Calculated properties

tetragonal BaO [P4/nmm, #129]; HSE06@PBE; computed smallest valence-to-conduction band gap at the same k-point 5.166 eV [measured: BaO (NaCl type, Fm-3m): smallest direct gap = 3.98 eV (single crystal, 2 K, direct gap at X point)]
ZnSn3O4 [P4mm], at 0.5 GPa; rev-vdW-DF2; cell volume per atom 17.3 Å3/atom
Cl₃Cs₂F₃Pt [Fmm2]; r²SCAN+D3(BJ)+SOC (remark: doubtful: it includes the strain energy of another functional's geometry); enthalpy of formation -1.97 eV/atom
In2GaAlS6 [P-6m2], at 2 GPa; r2SCAN (remark: doubtful); directionally averaged hole effective mass (harmonic mean) 1.014 m_e
CdSSe4 [Pmn21], +0.8% uniaxial strain along [100]; MACE-MPA-0+D3(BJ) (machine-learned potential); E$_{strained}$ − E$_{unstrained}$ 0.219 meV/atom; σ (uniaxial, tension positive) 0.279 GPa
ordered W$_{0.5}$Mo$_{0.5}$O$_3$, nanosheet; r²SCAN+rVV10 (remark: doubtful); VBM depth below vacuum 9.14 eV
rhombohedral Pt$_3$PdFe$_3$ [R3, #146]; PBE; magnetic moment per atom 1.45 μB per atom
AlN, +3.6% shear strain between [0001] and [11-20]; GLLB-SC; average electron effective mass 0.32 m_e
rhombohedral In$_4$Al$_3$P$_3$As$_4$ [R3m, #160], +1% biaxial strain in the (0001) plane; PBE (remark: doubtful: the gap is so narrow that the bands may be inverted); directionally averaged hole effective mass (harmonic mean) 0.096 m_e
BiRuO3 [R3c], +1.5% uniaxial strain along [0001], other dimensions held; PBE; density of states within about 0.2 eV of the Fermi energy 0.727 states/eV per atom; E$_{strained}$ − E$_{unstrained}$ 0.758 meV/atom; σ (uniaxial, tension positive) 1.657 GPa
trigonal YCoWO$_6$ [P$\bar{3}$1c, #163]; PBE+U; maximum local spin moment 0.000 μB
Mg4Sb2O9 [P-3c1]; PET-MAD-S 1.6 (machine-learned potential); cell volume per atom 10.8 Å3/atom
NaLiGa2Se4 [C2221]; PET-OMat-S (machine-learned potential) (remark: without LO-TO splitting); maximum zone-center phonon frequency (no LO-TO splitting) 305 1/cm
hexagonal Ga$_2$AlN$_3$ [P6$_3$mc, #186]; PBEsol; cell volume per atom 11.1 Å3/atom
KFeHf2O6 [Amm2]; LAK (remark: not the ground state); directionally averaged hole effective mass (harmonic mean) 1.802 m_e; maximum local spin moment 4.061 μB
tetragonal Cs$_2$AgYI$_6$ [P4/mmm, #123]; PBEsol; enthalpy of formation -1.37 eV/atom
monoclinic ZnHfO$_3$ [Cm, #8]; HSE03; computed smallest valence-to-conduction band gap at the same k-point 4.362 eV
cubic Si$_3$C$_5$ [P$\bar{4}$3m, #215], -2.25% biaxial strain in the (001) plane, other dimensions held; SevenNet-l3i5 (machine-learned potential) (remark: without LO-TO splitting); maximum zone-center phonon frequency (no LO-TO splitting) 874 1/cm
tetragonal ordered InP$_{0.5}$Sb$_{0.5}$ [P$\bar{4}$m2, #115]; r2SCAN; Hill shear modulus 26.43 GPa; Young's modulus E in the Hill approximation 68.06 GPa; second-order elastic constant C$_{11}$ 94.87 GPa; second-order elastic constant C$_{12}$ 23.82 GPa; second-order elastic constant C$_{13}$ 41.15 GPa; second-order elastic constant C$_{33}$ 77.99 GPa
zinc blende ZnS; r²SCAN+D4; cell volume per atom 19.4 Å3/atom [measured: volume = 19.09 Å³/atom (diffraction)]
tetragonal Sm$_2$O$_2$Te [I4/mmm, #139]; r2SCAN; cell volume per atom 20.9 Å3/atom [measured: volume = 20.23 Å³/atom (diffraction)]
GaBAsSb [Pmm2]; PBE (remark: without LO-TO splitting); maximum zone-center phonon frequency (no LO-TO splitting) 546 1/cm
Ga2SeS [P-6m2]; PET-OMat-S+D3(BJ) (machine-learned potential); Hill shear modulus 21.05 GPa; Young's modulus E in the Hill approximation 52.21 GPa; second-order elastic constant C$_{11}$ 105.2 GPa; second-order elastic constant C$_{12}$ 25.39 GPa; second-order elastic constant C$_{13}$ 7.61 GPa; second-order elastic constant C$_{33}$ 43.57 GPa
SnBiSbTe$_4$, nanosheet; BLYP (remark: doubtful); conduction band minimum below the vacuum level 4.20 eV
tetragonal PbSnO$_2$Se [I4mm, #107], at 9 GPa; PBEsol; unit cell dimension a 3.639 Å; lattice constant c 11.90 Å; crystal density 9.205 g/cm^3; average nearest-neighbor distance 2.335 Å; shortest center-to-vertex distance in the Sn coordination polyhedron 2.112 Å; longest Sn bond length in the first coordination shell 2.112 Å
tetragonal Hf$_2$TiVN$_4$ [P4mm, #99], -1.2% uniaxial strain along [100]; PBEsol; density of states within about 0.2 eV of the Fermi energy 0.491 states/eV per atom; E$_{strained}$ − E$_{unstrained}$ 2.159 meV/atom; σ (uniaxial, tension positive) -5.176 GPa
CsNdO₆Ti₂ [P4/mmm]; PBE; enthalpy of formation -2.87 eV/atom
tetragonal perovskite BaTiO$_3$, +2.4% biaxial strain in the (110) plane; PBE; E$_{strained}$ − E$_{unstrained}$ 10.46 meV/atom; average in-plane normal stress (+ tensile, − compressive) 4.994 GPa
trigonal Pd$_6$SiGe$_2$ [P3, #143], +2.4% biaxial strain in the (0001) plane, other dimensions held; PBE; computed bandgap 0.00 eV
trigonal Pt$_6$GeSi$_2$ [P31m, #157]; MACE-MPA-0 (machine-learned potential) (remark: without LO-TO splitting); maximum zone-center phonon frequency (no LO-TO splitting) 381 1/cm
trigonal HfSiC$_2$ [P3m1, #156]; PBE; crystal density 7.229 g/cm^3; average nearest-neighbor distance 1.995 Å; unit cell dimension a 3.316 Å; lattice constant c 16.68 Å; average distance from the Hf site to its 4 nearest neighbors 2.128 Å
rhombohedral Zn$_2$HfSnO$_6$ [R3, #146], +0.5% uniaxial strain along [11-20]; HSE06@PBE; computed smallest valence-to-conduction band gap at the same k-point 4.545 eV